Computed values

formula; space group; system; method; remark; result; experimental value
In4GaAlAs6; P3m1, #156; -; PBE; doubtful: it includes the strain energy of another functional's geometry; formation energy from the elements -0.26 eV per atom; -
Ga6PAs5; P3m1, #156; -; PBEsol; -; orientationally averaged effective hole mass (harmonic average) 0.110 m₀; -
MnCoSb2As2; Pm, #6; at p = 4 GPa; PET-OMat-S (machine-learned potential); -; mean atomic volume 17.5 Å³ per atom; -
PdNiGe2; P21/m, #11; (010) plane strained biaxially by -3%; CHGNet 0.3.0 (machine-learned potential); -; "energy relative to the unstrained structure 5.480 meV atom⁻¹; half-trace of the in-plane stress tensor (compression negative) -1.720 GPa"; -
W2Rh3Co3; Amm2, #38; ε = +3% along [001], all other strain components zero; SevenNet-l3i5 (machine-learned potential); -; σ_uniaxial (tensile > 0) 7.406 GPa; -
WSSe; -; 2D slab; AM05; without LO-TO splitting; maximum zone-center phonon frequency (no LO-TO splitting) 417 cm-1; -
PtNiCu3; P3m1, #156; -; PBE; doubtful; density of states within about 0.2 eV of the Fermi energy 0.771 states/eV per atom; -
B3 magnesium oxide; -; in the ZnO lattice; PET-OMat-S+D3(BJ) (machine-learned potential); -; "VRH shear modulus G 52.29 GPa; Hill Young's modulus EH 136.0 GPa; elastic constant C11 149.7 GPa; elastic constant C12 95.42 GPa; elastic constant C44 80.95 GPa"; "unstrained MgO (Fm-3m): Young's modulus = 303.4 GPa (ceramic); unstrained MgO (cubic, Fm-3m): shear modulus = 130.3 GPa"
CdZnS2; P3m1, #156; +2% biaxial strain parallel to (0001), zero out-of-plane strain; HSE06@PBE; -; calculated minimum vertical band gap 2.355 eV; -
CrNbC; P2/m, #10; -; SCAN; -; density of states within about 0.2 eV of the Fermi energy 0.575 states/eV per atom; -
Y3Sc2InN6; P2/m, #10; ε = +1.5% along [100], all other strain components zero; PBE; -; conduction-band effective mass 0.26 m₀; -
Sb2Se2Te; R-3m; +2% biaxial strain in the (0001) plane; PBE+D3(BJ); -; minimum optical phonon frequency ω_min at the Γ point (imaginary modes negative) 57.78 cm-1; -
GaAlO3; P21, #4; +1.5% [100] uniaxial strain; PBE; -; mean atomic volume 14.3 Å³ per atom; -
Ag2Cu3NiSn2; Pm, #6; (001) plane strained biaxially by -3.6%; PBE; -; mean atomic volume 15.8 Å³ per atom; -
Sn3S5Se; P3m1, #156; -; r²SCAN+D3(BJ); -; calculated band-gap energy 1.08 eV; -
MgAl; P2/m, #10; -; PBEsol; -; calculated band-gap energy 0.00 eV; MgAl (phase not stated): band gap = 0 eV (metallic, no gap)
germanium nitride; I-43d, #220; -; PET-OMAD-S (machine-learned potential); -; minimum optical phonon frequency ω_min at the Γ point (imaginary modes negative) 141.2 cm-1; -
gallium niobate; Pmc21, #26; shear strain of +1.5% between the [100] and [010] directions; PBE; -; orientationally averaged effective hole mass (harmonic average) 3.761 m₀; -
Ti4C3N; Pm-3m, #221; -; PBEsol; -; "unit-cell edge length a 4.269 Å; density ρ 5.155 g/cm³; average nearest-neighbor distance 2.135 Å; minimum first-shell distance around C 2.135 Å; maximum first-shell bond length around carbon 2.135 Å"; -
Pd3IrPt2Ge3; Pm, #6; (010) plane strained biaxially by +3%; PBEsol; doubtful; energy relative to the unstrained structure 9.225 meV atom⁻¹; -
ZnGeO2; Cmc21; -; rev-vdW-DF2; -; calculated minimum vertical band gap 2.046 eV; -
M'-YTaO4; P2/c; +2% biaxial strain in the (010) plane; LDA; -; orientationally averaged effective hole mass (harmonic average) 1.868 m₀; -
TiTaRu2; P4/mmm, #123; -; PBEsol; -; mean atomic volume 14.8 Å³ per atom; -
MnFePt2Ni4; C2/m; -; MACE-MPA-0 (machine-learned potential); without LO-TO splitting; maximum zone-center phonon frequency (no LO-TO splitting) 280 cm-1; -
CdZn3O4; P3m1, #156; ε = +4.5% along [0001], all other strain components zero; GLLB-SC; -; calculated band-gap energy 1.32 eV; CdZn3O4 (alloy, P63mc): band gap = 2.46 eV (film, near-band-edge luminescence)
RuNiSi4; R-3m, #166; at p = 7.5 GPa; PBE; -; density of states within about 0.2 eV of the Fermi energy 0.342 states/eV per atom; -
Mg4SnGeSi2N8; P1, #1; -; PBEsol; -; mean atomic volume 11.7 Å³ per atom; -
Fe4STe3; Pmm2, #25; (100) plane strained biaxially by +2%; PBEsol; doubtful; "unit-cell edge length a 3.552 Å; unit cell dimension b 7.375 Å; c-axis lattice parameter 6.325 Å; density ρ 6.396 g/cm³; average nearest-neighbor distance 2.353 Å; minimum first-shell distance around Te 2.487 Å"; -
SrLa2Sn3O9; P-3m1, #164; at p = 10 GPa; RPBE; -; density of states within about 0.4 eV of the Fermi energy 0.450 states/eV per atom; -
Sn2GeSe6; P-31m, #162; (0001) plane strained biaxially by +1.2%; MACE-MPA-0+D3(BJ) (machine-learned potential); -; mean atomic volume 24.6 Å³ per atom; -
fcc nickel; -; at p = 4.5 GPa; SevenNet-0 (machine-learned potential); -; mean atomic volume 10.6 Å³ per atom; Ni (Fm-3m) at ambient pressure: volume = 10.94 Å³/atom (293 K, diffraction)
WMoN2; P63/mmc, #194; -; PET-OMat-S (machine-learned potential); -; minimum optical phonon frequency ω_min at the Γ point (imaginary modes negative) 76.29 cm-1; -